Calculated properties

[r²SCAN+D4] PtGa₂V₂Te₇ (space group #156): maximum magnetic moment on an individual atom = 2.44 μ_B, volume magnetization μ0M = 0.00 T, energy by which FM order is favored over the best competing order = -91 meV per magnetic atom
[DFT (r2SCAN)] FeCoNi2 (space group P4/mmm): maximum magnetic moment on an individual atom = 2.99 μ_B, volume magnetization μ0M = 0.40 T, magnitude of the spin polarization at the Fermi level = 7 %
[DFT (r2SCAN)] Tb₂Fe₁₇C (space group #12) (remark: 4f moments left out): maximum magnetic moment on an individual atom = 2.93 μ_B, volume magnetization μ0M = 1.85 T, magnitude of the spin polarization at the Fermi level = 9 %, energy by which FM order is favored over the best competing order = 123 meV per magnetic atom
[r²SCAN+rVV10] Ba₂BiMgO₆ (space group #225): maximum magnetic moment on an individual atom = 0.17 μ_B, volume magnetization μ0M = 0.08 T, magnitude of the spin polarization at the Fermi level = 100 %, energy by which FM order is favored over the best competing order = 9 meV per magnetic atom
[DFT (r2SCAN)] distrontium iridium tetroxide (space group #55): maximum magnetic moment on an individual atom = 0.45 μ_B, volume magnetization μ0M = 0.00 T, magnitude of the spin polarization at the Fermi level = 0.00 %, energy by which FM order is favored over the best competing order = -1.6 meV per magnetic atom; vs observed: Sr2IrO4 (I41/acd): saturation moment per atom = 0.02 μB (weak ferromagnetic moment from spin canting, approximate); Sr2IrO4 (tetragonal layered perovskite, I41/acd): ordered moment = 0.208 μB (single crystal, for Ir, 4 K, single-crystal neutron diffraction)
[r²SCAN+U] Ni₂(SeO₃)F₂ (space group #62): maximum magnetic moment on an individual atom = 1.73 μ_B, volume magnetization μ0M = 0.00 T, energy by which FM order is favored over the best competing order = -10 meV per magnetic atom
[DFT (r2SCAN)] Cr₄Al₃B₄ (space group #71): maximum magnetic moment on an individual atom = 0.89 μ_B, volume magnetization μ0M = 0.00 T, magnitude of the spin polarization at the Fermi level = 0.00 %, energy by which FM order is favored over the best competing order = -15 meV per magnetic atom
[r²SCAN+U] Mg₁₅Ni₁₄O₃₂ (space group #155): maximum magnetic moment on an individual atom = 1.66 μ_B, volume magnetization μ0M = 0.12 T, energy by which FM order is favored over the best competing order = -69 meV per magnetic atom
[revTPSS] CrFeAl4 (space group Cmmm) (remark: the magnetic order is undecided): maximum magnetic moment on an individual atom = 1.78 μ_B, volume magnetization μ0M = 0.29 T, magnitude of the spin polarization at the Fermi level = 100 %
[DFT (r2SCAN)] Ho₃MnNi₄Sb₄ (space group #215) (remark: 4f moments left out): maximum magnetic moment on an individual atom = 4.14 μ_B, volume magnetization μ0M = 0.20 T, magnitude of the spin polarization at the Fermi level = 61 %, energy by which FM order is favored over the best competing order = 35 meV per magnetic atom
[DFT (r2SCAN)] V₂B₂C (space group #166): maximum magnetic moment on an individual atom = 0.39 μ_B, volume magnetization μ0M = 0.00 T, magnitude of the spin polarization at the Fermi level = 0.00 %, energy by which FM order is favored over the best competing order = -6 meV per magnetic atom
[DFT (r2SCAN)] Ba₂CdSbO₆ (space group #225): maximum magnetic moment on an individual atom = 0.16 μ_B, volume magnetization μ0M = 0.08 T, magnitude of the spin polarization at the Fermi level = 97 %, energy by which FM order is favored over the best competing order = 7 meV per magnetic atom